Computed values

According to DFT-r2SCAN, Al<sub>3</sub>CuGaInS<sub>8</sub> (R3m) has a volume per atom of 19 Å³/atom.
According to DFT-r2SCAN, WC-type NNb (-2% uniaxial strain along [11-20]) has a volume per atom of 11 Å³/atom. Experiment gives unstrained NNb (P-6m2) a volume of 10.44 Å³/atom (diffraction).
At the BLYP level, AuLaSb<sub>2</sub> (P4/nmm) shows a volume per atom of 29 Å³/atom. In experiments on AuLaSb2 (P4/nmm), the volume is 25.66 Å³/atom (diffraction).
At the optB86b-vdW level, HfS<sub>6</sub>Sn<sub>2</sub> (R-3) (at 1.5 GPa) shows a volume per atom of 22 Å³/atom.
According to DFT-PBEsol, Ca<sub>3</sub>NbO<sub>8</sub>V (Cm) has a volume per atom of 14 Å³/atom.
According to Hartree-Fock, Ca2SrI6 (P-62m) (remark: doubtful: it relaxed to a cell whose proportions differ from the given one's by over 8%) has a volume per atom of 44 Å³/atom.
According to HISS, Ti3AuRh2 (P4/mmm) (remark: doubtful) has a volume per atom of 16 Å³/atom.
According to DFT-HSE06, LaNi<sub>2</sub>ScSn<sub>2</sub> (P-3m1) has a volume per atom of 21 Å³/atom.